Calculated properties

Task: estimate the PBEsol result for CrOsCo<sub>4</sub>Al<sub>2</sub> (space group R-3m).
Answer: V/N 11.7 Å3/atom

Task: estimate the SevenNet-l3i5 (machine-learned potential) result for CuAuSn<sub>6</sub> (space group R-3).
Answer: compression modulus 49 GPa

Task: estimate the PET-MAD-S 1.6 (machine-learned potential) result for NbW<sub>2</sub>Al<sub>5</sub> (space group P4/mmm).
Answer: formation energy -0.11 eV per atom

Task: estimate the LDA result for ZrS2 (space group P63mc) (remark: doubtful: differences from other cells or methods may come from unequal k-meshes, smearings or other settings).
Answer: conduction-band effective mass 0.71 m_0

Q: What does MACE-MPA-0 (machine-learned potential) give for La<sub>2</sub>GaO<sub>2</sub> (space group I4/mmm) (remark: without LO-TO splitting)?
A: The ω<sub>max</sub>(Γ) is 406 1/cm.

Task: estimate the HSEsol result for GaSF (space group Amm2).
Answer: calculated minimum direct band gap 3.776 eV

Q: What does HSE06 give for IrHgSe<sub>4</sub> (space group P2/m) (using the IrHgS<sub>4</sub> cell parameters)?
A: The calculated bandgap energy is 0.00 eV.

Q: What does HSE06+D3 give for AsS<sub>2</sub> (space group C2/m) (+1% [010] uniaxial strain)?
A: The V/N is 23.6 Å3/atom.

Q: What does LAK give for YSc<sub>2</sub>S<sub>3</sub> (space group P-3m1) (-3% [11-20] uniaxial strain)?
A: The calculated bandgap energy is 0.00 eV.

Task: estimate the MACE-MPA-0 (machine-learned potential) result for TiIrGa (space group P6<sub>3</sub>/mmc).
Answer: V/N 15.0 Å3/atom

Task: estimate the r2SCAN result for NiCu10Al3 (space group P3m1) (at 8 GPa).
Answer: lattice parameter along the a axis 2.580 angstrom, unit cell dimension c 28.05 angstrom, density 7.963 g/cm³, average nearest-neighbor distance 2.489 angstrom, minimum distance from Cu to its nearest neighbors 2.455 angstrom and distance from copper to the furthest atom in its first coordination sphere 2.580 angstrom

Task: estimate the PBEsol result for rocksalt ZnTe (space group Fm-3m).
Answer: compression modulus 65 GPa
When ZnTe (F-43m) is measured, the bulk modulus is 51 GPa.

Q: What does PET-OMat-S (machine-learned potential) give for BaSrMg<sub>4</sub>O<sub>6</sub> (space group C2/m)?
A: The frequency of the lowest Γ-point optical mode (negative values denote imaginary frequencies) is 56.69 1/cm.

Task: estimate the PBEsol result for CdMnSi (space group P4/nmm).
Answer: density of states within about 0.4 eV of the Fermi energy 0.486 states/eV per atom and largest atomic spin magnetic moment 1.847 μB

Task: estimate the r2SCAN+D3(BJ) result for W2S3Se (space group Cm).
Answer: V/N 18.6 Å3/atom

Task: estimate the HSE06 result for Fe<sub>2</sub>PtMnNi<sub>4</sub> (space group P4/mmm).
Answer: magnetization M 1.67 Bohr magnetons per atom

Q: What does HSE06 give for CaI2 (space group Pnma)?
A: The lattice parameter along the a axis is 15.38 angstrom, the b is 4.595 angstrom, the unit cell dimension c is 7.361 angstrom, the density is 3.752 g/cm³ and the average nearest-neighbor distance is 3.143 angstrom.
In experiments on CaI2 (P-3m1), the density is 3.956 g/cm³.

Q: What does HSE06 give for In2Ga2ZnCuO8 (space group Pm) (+2% uniaxial strain along [010], other dimensions held)?
A: The magnetization M is 0.07 Bohr magnetons per atom.

Task: estimate the r2SCAN result for MoMnNi<sub>2</sub> (space group I4/mmm) (remark: doubtful).
Answer: formation energy -0.02 eV per atom

Task: estimate the r2SCAN0 result for SrLiP (space group P6<sub>3</sub>/mmc).
Answer: V/N 22.1 Å3/atom

Task: estimate the HSE06 result for ordered Hf<sub>2.5</sub>Ti<sub>1.5</sub>Mo<sub>3</sub> (space group Pm).
Answer: calculated bandgap energy 0.00 eV

Task: estimate the HSE06 result for Ag<sub>4</sub>ZrTe<sub>4</sub> (space group I-42m) (remark: doubtful: it includes the strain energy of another functional's geometry).
Answer: formation energy -0.48 eV per atom

Task: estimate the r2SCAN result for PuS (space group P6<sub>3</sub>/mmc) (wurtzite input cell).
Answer: density of states within about 0.2 eV of the Fermi energy 1.933 states/eV per atom, ⟨v<sub>F</sub>⟩ 0.791 10⁵ m/s, DOS spin polarization near E<sub>F</sub> 96.45 %, largest atomic spin magnetic moment 5.565 μB and structural energy difference relative to the Pm-3m form 127.3 meV per atom

Q: What does MACE-MPA-0 (machine-learned potential) give for Pt<sub>2</sub>PbSn (space group Fdd2)?
A: The compression modulus is 101 GPa.